Computed values

According to rVV10, monoclinic Pt3SnTe8 (C2/m) has an energy of formation of -0.28 eV per atom. At the r²SCAN level, orthorhombic Br2Cl3Cs2IS (Fmm2) shows an energy of formation of -1.11 eV per atom. At the r²SCAN level, tetragonal ScSe2Y (P4/mmm) shows an energy of formation of -1.89 eV per atom. At the DFT-LDA level, trigonal Cd2MgS2Te (P3m1) shows an energy of formation of -0.78 eV per atom. According to rVV10, trigonal GeS2Se4Sn2 (P3m1) has an energy of formation of -0.28 eV per atom. According to DFT-LDA, AuAg3In2 (Pm) has an energy of formation of -0.07 eV per atom. At the SG4 level, BeZnS2 (Cm) (remark: doubtful: it includes the strain energy of another functional's geometry) shows an energy of formation of -0.86 eV per atom. At the GGA-PBEsol level, SnGe3Se8 (C2) shows an energy of formation of -0.23 eV per atom. According to PET-OMAD-S (machine-learned potential), Cd2PbHgSTe3 (Pm) has an energy of formation of -0.29 eV per atom. According to r²SCAN, YHfN2 (R-3m) has an energy of formation of -1.99 eV per atom. According to GGA-PBEsol, orthorhombic Al3Zr2 (Fdd2) has an energy of formation of -0.53 eV per atom. Measurements on it find a formation enthalpy of -298 kJ/mol (orthorhombic Al3Zr2 type (oF40), 298 K, solution calorimetry in liquid Al). At the MS2 level, rhombohedral AuNiYZn (R3m) (remark: doubtful: it includes the strain energy of another functional's geometry) shows an energy of formation of -0.46 eV per atom. At the LAK level, cubic C4Hf3Nb (Pm-3m) shows an energy of formation of -0.97 eV per atom. At the GGA-PBEsol level, WTa2Mo3 (Cmm2) shows an energy of formation of -0.04 eV per atom. At the GGA-PBEsol level, half-Heusler MgPtSb shows an energy of formation of -0.71 eV per atom. According to PET-MAD-S 1.6 (machine-learned potential), tetragonal AgCsPo (P4/nmm) has an energy of formation of -0.64 eV per atom. According to r2SCAN+D3(BJ), rhombohedral As3H4PRa4 (R3m) (remark: doubtful: it includes the strain energy of another functional's geometry) has an energy of formation of -0.83 eV per atom. At the WC level, orthorhombic ordered CsSnCl2.5I0.5 (Amm2) (remark: doubtful: it includes the strain energy of another functional's geometry) shows an energy of formation of -1.41 eV per atom. According to HSE, tetragonal InNi2Si2 (I4/mmm) (remark: doubtful: it includes the strain energy of another functional's geometry) has an energy of formation of -0.15 eV per atom. At the SOGGA level, beta-HTa2 shows an energy of formation of -0.21 eV per atom. Experimentally, HTa2 (phase not stated) has a formation enthalpy of -32.6 kJ/mol (single crystal, 298 K). At the MACE-MPA-0 (machine-learned potential) level, orthorhombic CrFe6Mo2Si3 (Immm) shows an energy of formation of -0.21 eV per atom. At the rSCAN level, cubic F6InLa (Fm-3m) (remark: doubtful: it includes the strain energy of another functional's geometry) shows an energy of formation of -3.57 eV per atom. At the N12 level, orthorhombic Co5Ga (Cmmm) shows an energy of formation of -0.12 eV per atom. At the GGA-PBEsol level, rhombohedral ordered BeHgSe1.5Te0.5 (R3m) shows an energy of formation of -0.31 eV per atom.